In experiments on BaAl2O4 (P63), the optical gap is 6.5 eV (roughly, at 10 K, by ultraviolet excitation spectroscopy, on a powder). At the r2SCAN meta-GGA level, BaAl2O4 (I-4) shows a calculated direct gap Eg^dir of 4.85 eV.
According to r2SCAN meta-GGA, BCr2O6Sb (R3) has a largest local moment of 2.31 μB, a spontaneous magnetization of 0.00 T and an energy change from FM to the most stable non-FM ordering of -164 meV per magnetic atom.
At the r2SCAN meta-GGA level, Al3Ti5Zr4 (P-6m2) shows a formation energy per atom of -0.23 eV/atom.
According to r²SCAN+rVV10, K2PtTe (Cmcm) has a calculated density of 5.61 g/cm3, an energy above the convex hull of competing phases of 171 meV/atom and an E_coh of 3.35 eV/atom.
As measured, Ba2TiGe2O8 (Cmm2) has a volume of 15.61 Å³/atom (diffraction). According to r²SCAN+rVV10, fresnoite-type barium titanium germanate (P4bm) has an atomic volume of 15.6 Å³ per atom.
According to r²SCAN+rVV10, AlMnO6Sb2 (P-1) has an energy change from FM to the most stable non-FM ordering of -25.9 meV per magnetic atom.
At the r²SCAN+U level, La2NiO6W (P-1) shows a largest local moment of 1.68 μB, a spontaneous magnetization of 0.00 T and an energy change from FM to the most stable non-FM ordering of -16 meV per magnetic atom.
Measurements on Rb2O (Fm-3m) find a cohesive energy of 177.8 kcal/mol (atomization energy per formula unit). Measurements on Rb2O (fluorite, Fm-3m) find a density of 4.05 g/cm³ (X-ray). At the r²SCAN+rVV10 level, rubidium oxide (P21/c) shows a calculated density of 4.16 g/cm3 and an E_coh of 2.60 eV/atom.
At the r2SCAN meta-GGA level, Y4Fe3C3 (P-43n) shows a calculated density of 4.94 g/cm3, an energy above the convex hull of competing phases of 79 meV/atom, an E_coh of 5.56 eV/atom and a total DOS at the Fermi energy of 0.48 per eV per atom.
According to HSE06 hybrid DFT, Li3NO4 (Pmn21) has a calculated E_gap of 7.68 eV.
In the lab, Al0.5In0.5P (alloy, F-43m) shows a smallest direct gap of 2.61 eV (film, 6e+17 carriers per cm³, p-type cladding layer in laser structure, photoreflectance). At the HSE06 hybrid DFT level, InAlP2 (Pna21) shows a calculated direct gap Eg^dir of 2.54 eV.
At the r2SCAN meta-GGA level, ScMgIn (P3m1) (no spin) shows an atomic volume of 22.1 Å³ per atom.
At the r2SCAN meta-GGA level, CuLiMnSe2 (I-4) shows a largest altermagnetic splitting between spin-up and spin-down bands of 0.36 eV, a mean altermagnetic spin-splitting energy ⟨ΔE⟩ of 0.085 eV and an altermagnetic (AM) stabilisation energy ΔE = min(E_non-AM) − min(EAM) of 3.1 meV per magnetic atom.
At the DFT (PBE) level, C2Cl3O2Pt2 (Cm) (compare: mixture) shows a bandgap (GGA-PBE) of 1.23 eV.
At the r²SCAN+U+rVV10 level, YMnO3 (P21/c) shows a formation energy per atom of -2.97 eV/atom.
At the r²SCAN+U level, F6K2Mn3 (C2/m) shows a largest local moment of 4.94 μB, a spontaneous magnetization of 0.00 T and an energy change from FM to the most stable non-FM ordering of -7 meV per magnetic atom.
According to HSE06 hybrid DFT, CoKNaO3 (P21) has a calculated E_gap of 3.05 eV.
At the r²SCAN+U level, F6FeV (P21/c) shows an atomic volume of 12.6 Å³ per atom.
In the lab, Sb2O3 (Fd-3m) shows a volume of 17.17 Å³/atom (diffraction). At the r2SCAN meta-GGA level, antimony trioxide (C2/m) shows an atomic volume of 18.5 Å³ per atom.
Experimentally, Bi2Fe4O9 (Pbam) has an optical gap of 2.13 eV (mullite-type, powder, direct transition, calcined above 873 K, diffuse reflectance). According to r2SCAN meta-GGA, mullite-type Bi2Fe4O9 has a calculated E_gap of 1.32 eV.
According to r²SCAN+rVV10, Rb2MgSiS4 (I-42m) has a calculated density of 2.94 g/cm3, an energy above the convex hull of competing phases of 48 meV/atom and an E_coh of 3.94 eV/atom.
At the r2SCAN meta-GGA level, copper uranate (P21/c) shows a rigidity modulus of 46 GPa and a Young's modulus (Y) of 123 GPa.
According to r2SCAN meta-GGA, CaGeF6 (Pna21) has an atomic volume of 14.0 Å³ per atom.
At the DFT (PBE) level, GdMoO4 (P2/c) shows a formation energy per atom of -2.62 eV/atom.
At the r²SCAN+rVV10 level, Cs4Cu3O4 (I-4) shows a calculated density of 5.13 g/cm3 and an E_coh of 3.39 eV/atom.
In experiments on As2K2Ni (Cmcm), the volume is 26.32 Å³/atom (diffraction). At the DFT (PBE) level, As2K2Ni (Cmcm) shows an atomic volume of 26.3 Å³ per atom.
At the r2SCAN meta-GGA level, Y2MnSi2 (C2/m) shows a calculated density of 4.75 g/cm3, an energy above the convex hull of competing phases of -27 meV/atom, an E_coh of 4.94 eV/atom and a total DOS at the Fermi energy of 0.14 per eV per atom.
At the r2SCAN meta-GGA level, BrLaO4W (P-1) shows a magnetic moment of 0.00 μ_B/atom.
According to DFT (PBE), Re2V (I4/mmm) has a magnetic moment of 0.00 μ_B/atom.
According to HSE06 hybrid DFT, LiZrAsS (P3m1) has a calculated E_gap of 0.68 eV.
At the r²SCAN+U+rVV10 level, CsFeCl4 (Ama2) shows a largest local moment of 3.89 μB, a spontaneous magnetization of 0.00 T and an energy change from FM to the most stable non-FM ordering of -2 meV per magnetic atom.
In the lab, As (R-3m) shows a volume of 21.53 Å³/atom (diffraction). At the DFT (PBE) level, As (Im-3m) shows an atomic volume of 19.0 Å³ per atom.